First-principles data

formula & space group & experiment & functional & average volume per atom [Å³ per atom] \\
\hline
Yb3LuO4Cl4 & Pm, #6 & - & rev-vdW-DF2 & 18.2 \\
NiAu4Cu5 & P4/mmm & - & PET-OMat-S (machine-learned potential) & 14.1 \\
CdHg4Se4Te & I-4m2, #119 & - & DFT-r2SCAN & 30.7 \\
Ta5WRu4 & P4/mmm, #123 & - & MACE-MPA-0 (machine-learned potential) & 16.2 \\
TaTi5 & P6/mmm, #191 & - & EAM (force field) & 18.1 \\
L10 AuCu & P4/mmm & volume = 14.39 Å³/atom (diffraction) & DFT-PBEsol & 14.2 \\
BaAgInP2 & C2/m, #12 & - & DFT-r2SCAN & 26.6 \\
Ir3Co5 & I-4m2, #119 & - & PET-OMat-S (machine-learned potential) & 12.2 \\
BaIrNiZn & R3m & - & MACE-MPA-0 (machine-learned potential) & 22.5 \\
AuRhGeSe4 & Imma, #74 & - & DFT-r2SCAN & 21.7 \\
Lu4SnGeTe2 & I-4, #82 & - & MACE-MPA-0 (machine-learned potential) & 37.7 \\
SrSc4Zn5 & P4/mmm, #123 & - & PET-OMat-S (machine-learned potential) & 20.6 \\
Al2B4AsP3Sb2 & Cm & - & DFT-r2SCAN & 17.2 \\
V2CoPd & P4/mmm & - & DFT-PBEsol & 12.4 \\
CoNi3In12 & Amm2, #38 & - & DFT-PBEsol & 20.5 \\
Cu8GaAl2 & P-1, #2 & - & PET-MAD-S 1.6 (machine-learned potential) & 12.2 \\